{"formula": "Y2LaInO", "sg": "P4/mmm", "xc": "DFT-PBEsol", "bulk modulus [GPa]": 82}
{"formula": "rhombohedral MgGeO3", "sg": "R32", "xc": "rigid-ion Morse (force field)", "shear modulus (Hill average) [GPa]": 96.65, "Young's modulus (Hill average) [GPa]": 249.2, "elastic constant C11 [GPa]": 326.8, "elastic constant C12 [GPa]": 139.2, "elastic constant C13 [GPa]": 110.9, "elastic constant C33 [GPa]": 401.6}
{"formula": "orthorhombic Zr2WHfC4", "sg": "Pmmm", "case": "on the lattice of HfWTi2C4", "xc": "optPBE-vdW", "density of states within about 0.2 eV of the Fermi level [states/eV per atom]": 0.302}
{"formula": "PbGeSi4", "sg": "Cm", "xc": "PET-OMat-S (machine-learned potential)", "lowest optical phonon at the zone centre (negative if imaginary) [cm⁻¹]": 62.80, "mean lattice thermal conductivity at 300 K [W/(m K)]": 19.38, "mean lattice thermal conductivity at 300 K with a single isotope of each element [W/(m K)]": 20.04}
{"formula": "monoclinic CdTlFBr2", "sg": "P21/m", "xc": "rVV10", "mean electron mass [electron masses]": 0.55}
{"formula": "orthorhombic SiC", "sg": "Pmm2", "xc": "DFT-PBEsol", "lowest optical phonon at the zone centre (negative if imaginary) [cm⁻¹]": 216.5, "mean lattice thermal conductivity at 300 K [W/(m K)]": 157.2, "mean lattice thermal conductivity at 300 K with a single isotope of each element [W/(m K)]": 167.9, "expt.": "SiC (phase not stated): thermal conductivity = 4.9 W/(cm K) (substrate)"}
{"formula": "CrVO4-type GaPO4", "sg": "Cmcm", "xc": "DFT-HSE06", "calculated band gap [eV]": 5.3, "expt.": "GaPO4 (P3121): band gap = 7.1 eV"}
{"formula": "tetragonal Sn4NiAu", "sg": "P4/mmm", "xc": "TM", "volume [Å³ per atom]": 22}
{"formula": "tetragonal AlNiCo2", "sg": "P4/mmm", "xc": "DFT (LDA)", "lowest optical phonon at the zone centre (negative if imaginary) [cm⁻¹]": 189.6}
{"formula": "tetragonal AlB2N2P", "sg": "I-4m2", "xc": "TASK", "hole mass (harmonic mean over directions) [m_e]": 0.365}
{"formula": "orthorhombic Ta2ZrC3", "sg": "Immm", "xc": "DFT-HSE06", "volume [Å³ per atom]": 12}
{"formula": "orthorhombic SnCa2Te3", "sg": "Immm", "xc": "DFT (LDA)", "hole mass (harmonic mean over directions) [m_e]": 0.282, "shear modulus (Hill average) [GPa]": 26.09, "Young's modulus (Hill average) [GPa]": 65.91, "Poisson's ratio (Hill average)": 0.263, "longitudinal speed of sound in a polycrystal [km/s]": 3.912}